Formula; Space group; System; Functional; Remark; Result; experiment
TiNb4C4; I4/m; -; r2SCAN; -; "a-axis length 7.019 Å; c-axis lattice parameter 4.484 Å"; -
Y4Sc3; I4/mmm; -; PBEsol; -; "a-axis length 3.419 Å; c-axis lattice parameter 33.10 Å; density 4.208 g/cm^3; mean distance to the closest neighbouring atom 3.312 Å; shortest interatomic distance 3.199 Å"; -
Fr2LaAgBr6; Fm-3m, No. 225; S_{Br} center, on 1 of 18 sublattice sites; r2SCAN; -; "a-axis length 11.47 Å; mean dopant-site bond length (CN = 2) 2.547 Å; relative variation of the volume per atom -2.113 %"; -
InGa2N2As; P3m1; -; r2SCAN; -; "a-axis length 3.567 Å; c-axis lattice parameter 8.851 Å; density 6.083 g/cm^3; mean distance to the closest neighbouring atom 2.041 Å; shortest interatomic distance 1.928 Å"; -
BaLaPd2Sb2; P-3m1, No. 164; -; r2SCAN; -; "a-axis length 4.609 Å; c-axis lattice parameter 9.102 Å"; -
Mn4ZnGaC2; P-6m2, No. 187; -; PBEsol; -; "a-axis length 2.840 Å; c-axis lattice parameter 12.24 Å; density 7.359 g/cm^3; mean distance to the closest neighbouring atom 2.101 Å; shortest interatomic distance 1.923 Å"; -
rubidium pentafluoroantimonate (Rb2SbF5); Cmcm, No. 63; Pb_{Sb} center, on 1 of 4 sublattice sites; HSE06; -; "a-axis length 6.539 Å; unit-cell parameter b 14.41 Å; c-axis lattice parameter 6.861 Å; mean dopant-site bond length (CN = 5) 2.153 Å; relative variation of the volume per atom 0.603 %"; -
Ti4PdS8; C2/m, No. 12; -; r2SCAN; -; "a-axis length 11.80 Å; unit-cell parameter b 6.877 Å; c-axis lattice parameter 8.288 Å"; -
24R-SiC; R3m; Ga substituting for Si (site 3 of 8), 3.12% Ga; r2SCAN; -; "a-axis length 3.083 Å; c-axis lattice parameter 60.63 Å; mean dopant-site bond length (CN = 4) 1.993 Å; relative variation of the volume per atom 0.600 %"; -
Y2Pd4CuGa3; C222, No. 21; -; r2SCAN; -; "a-axis length 5.685 Å; unit-cell parameter b 5.687 Å; c-axis lattice parameter 11.09 Å"; -
potassium manganese chloride (KMnCl3); P4/mbm, No. 127; -; HSE06; not the ground state; "a-axis length 7.013 Å; c-axis lattice parameter 5.141 Å; density 2.632 g/cm^3; mean distance to the closest neighbouring atom 2.681 Å; shortest interatomic distance 2.535 Å"; KMnCl3 (tetragonal perovskite): density 2.67 g/cm³ (flotation in toluene)
Cd3HgZn3Te7; Cm, No. 8; In_{Zn} center (site 2 of 3), on 1 of 9 sublattice sites; r2SCAN; -; "a-axis length 15.02 Å; unit-cell parameter b 4.547 Å; c-axis lattice parameter 13.54 Å; mean dopant-site bond length (CN = 4) 2.898 Å; relative variation of the volume per atom 1.924 %"; -
L12 FePd3; -; Y_{Pd} center, on 1 of 24 sublattice sites; r2SCAN; -; "a-axis length 3.893 Å; mean dopant-site bond length (CN = 12) 2.837 Å; relative variation of the volume per atom 2.495 %"; -
CaPd2Zn2; P4/mbm, No. 127; -; r2SCAN; -; "a-axis length 7.486 Å; c-axis lattice parameter 2.959 Å"; -
Hf2Zr2VS10; P3m1, No. 156; Br_{S} center (site 2 of 10), on 1 of 30 sublattice sites; r2SCAN+D3(BJ); -; "a-axis length 3.590 Å; c-axis lattice parameter 29.10 Å; mean dopant-site bond length (CN = 3) 2.805 Å; relative variation of the volume per atom 0.579 %"; -
orthorhombic LaTiO3; Pnma; Cd substituting for La, 12.5% Cd; r2SCAN; -; "a-axis length 5.560 Å; unit-cell parameter b 7.855 Å; c-axis lattice parameter 5.596 Å; mean dopant-site bond length (CN = 8) 2.904 Å; relative variation of the volume per atom -0.517 %"; -
TiTa3Mo4; P4/mmm, No. 123; Zr_{Ta} center (site 2 of 3), on 1 of 12 sublattice sites; r2SCAN; -; "a-axis length 4.537 Å; c-axis lattice parameter 6.422 Å; mean dopant-site bond length (CN = 8) 2.814 Å; relative variation of the volume per atom 0.671 %"; -
As2SSe2; R-3m, No. 166; -; HSE06+D3; -; "a-axis length 3.689 Å; c-axis lattice parameter 27.84 Å; density 5.161 g/cm^3; mean distance to the closest neighbouring atom 2.601 Å; avg. interlayer spacing 9.278 Å"; -
AuNbS3; P21/m; -; r2SCAN+D3(BJ); -; "a-axis length 7.464 Å; unit-cell parameter b 3.286 Å; c-axis lattice parameter 9.053 Å"; -
LaRh2P2; Fmmm, No. 69; As_{P} center (4-fold site), on 1 of 12 sublattice sites; r2SCAN; -; "a-axis length 5.953 Å; unit-cell parameter b 5.957 Å; c-axis lattice parameter 19.32 Å; mean dopant-site bond length (CN = 4) 2.418 Å; relative variation of the volume per atom 0.796 %"; -
RaI4; P-1, No. 2; -; r2SCAN; -; "a-axis length 5.950 Å; unit-cell parameter b 8.834 Å; c-axis lattice parameter 9.381 Å; density 5.279 g/cm^3; mean distance to the closest neighbouring atom 3.192 Å; mean nearest-neighbour distance of I 3.090 Å"; -
stannite copper cadmium tin selenide; -; Mn_{Sn} center, on 1 of 4 sublattice sites; r2SCAN; -; "a-axis length 5.831 Å; c-axis lattice parameter 11.39 Å; mean dopant-site bond length (CN = 4) 2.468 Å; relative variation of the volume per atom -1.538 %"; -
AgCuHgGeTe4; I-4; Ga substituting for Ge, 1 in 4; r2SCAN; -; "a-axis length 6.289 Å; c-axis lattice parameter 12.26 Å; mean dopant-site bond length (CN = 4) 2.636 Å; relative variation of the volume per atom -0.334 %"; -
YAu2Ga2; I4/mmm, No. 139; -; r2SCAN; -; "a-axis length 4.012 Å; c-axis lattice parameter 12.23 Å"; -
Al8C3N4; R-3m, No. 166; Br_{N} center (site 2 of 2), x_Br = 8.33%; r2SCAN; -; "a-axis length 3.263 Å; c-axis lattice parameter 56.60 Å; mean dopant-site bond length (CN = 4) 2.506 Å; relative variation of the volume per atom 5.098 %"; -
Mg3Pd12Ga; P4/mmm, No. 123; Cu_{Pd} center (site 4 of 5), on 1 of 24 sublattice sites; PBEsol; -; "a-axis length 3.893 Å; c-axis lattice parameter 15.50 Å; mean dopant-site bond length (CN = 12) 2.739 Å; relative variation of the volume per atom -0.571 %"; -
pentatantalum trisilicide (Ta5Si3); Fmmm, No. 69; Al_{Si} center (10-fold site), on 1 of 12 sublattice sites; r2SCAN; -; "a-axis length 9.253 Å; unit-cell parameter b 9.255 Å; c-axis lattice parameter 11.88 Å; mean dopant-site bond length (CN = 10) 2.793 Å; relative variation of the volume per atom 0.636 %"; -
In3GaPAs3; P1; -; r2SCAN; -; "a-axis length 4.205 Å; unit-cell parameter b 7.282 Å; c-axis lattice parameter 7.285 Å"; -
BaPdGe; P2_13, No. 198; -; r2SCAN; -; "a-axis length 6.807 Å; density 6.663 g/cm^3; mean distance to the closest neighbouring atom 2.696 Å; shortest interatomic distance 2.449 Å"; a = 6.771 Å (single crystal, single-crystal X-ray diffraction)
Zn8SSe7; P3m1, No. 156; Cl_{Se} center (site 3 of 7), on 1 of 21 sublattice sites; r2SCAN; -; "a-axis length 3.988 Å; c-axis lattice parameter 26.26 Å; mean dopant-site bond length (CN = 4) 2.580 Å; relative variation of the volume per atom 1.134 %"; -
Ga3AlPSb3; Pmm2, No. 25; -; r2SCAN; -; "a-axis length 4.220 Å; unit-cell parameter b 4.231 Å; c-axis lattice parameter 11.91 Å"; -
Cs2US4; I4/mmm; -; PBEsol; -; "a-axis length 5.162 Å; c-axis lattice parameter 17.09 Å"; -